At the DFT-r2SCAN level, RuZrLa$_2$As$_2$O$_2$ [P$\bar{4}$m2, #115] shows a mean atomic volume of 19.5 Å³/atom.

According to DFT-r2SCAN, a (010)-oriented surface of monoclinic ZnHgBe2Se4 [Cm] (5.8 Å film) has a surface formation energy of 0.32 J m⁻².

According to DFT-PBEsol, Al$_2$NP [Pmc2$_1$, #26] has a v$_L$ (polycrystal) of 8.727 km/s, a transverse wave speed c$_T$ in a polycrystalline solid of 4.777 km/s and a Debye characteristic temperature from elastic data of 647.0 K.

According to DFT-r2SCAN, CrCa$_2$N$_3$ [P$\bar{1}$, #2] has a mean atomic volume of 13.6 Å³/atom. As measured, it has a volume of 13.78 Å³/atom (173 K, diffraction).

According to HSEsol, SrMg2AuGa [I4mm] has a near-Fermi-level density of states (DOS, window half-width ≈ 0.2 eV) of 0.557 states/eV per atom.

According to DFT-HSE06, the (110) surface of Ag9Cu [Pmmm] (9.3 Å film) (remark: doubtful) has a near-Fermi-level density of states (DOS, window half-width ≈ 0.2 eV) of 0.355 states/eV per atom.

According to DFT-PBEsol, a neutral vacancy on the Ni sublattice (VNi) in CdNi$_4$Lu [F$\bar{4}$3m, #216] (pure-element reservoirs, 24-atom supercell) has a defect formation enthalpy ΔH$_f$ of 1.75 eV.

At the DFT-r2SCAN level, Ge substituting for Zn in zinc-blende ZnS [F-43m] (1 in 16) shows a unit-cell edge length a of 5.431 Å, a ⟨d⟩ from the doped site to its 4 NNs of 2.575 Å and a relative change in mean atomic volume of 2.339 %.

At the DFT-PBEsol level, Ba2Au3Zn4Sn [C222] shows a near-Fermi-level density of states (DOS, window half-width ≈ 0.4 eV) of 0.499 states/eV per atom.

At the DFT-r2SCAN level, substitutional Pt on the vanadium site (Pt$_\text{V}$) in alpha-VSr$_2$O$_4$ [I4/mmm, #139] (1 out of 5) shows a substitution energy of 6.40 eV.

According to vdW-DF-C09, Sr4Pt2Pd [R-3m] has a mean atomic volume of 26.8 Å³/atom.

According to N12, substitutional Te on the Se site (TeSe) in CuSeO$_4$ [C2/c, #15] (1 out of 6) (remark: doubtful: it includes the strain energy of another functional's geometry) has a substitution energy of -0.32 eV.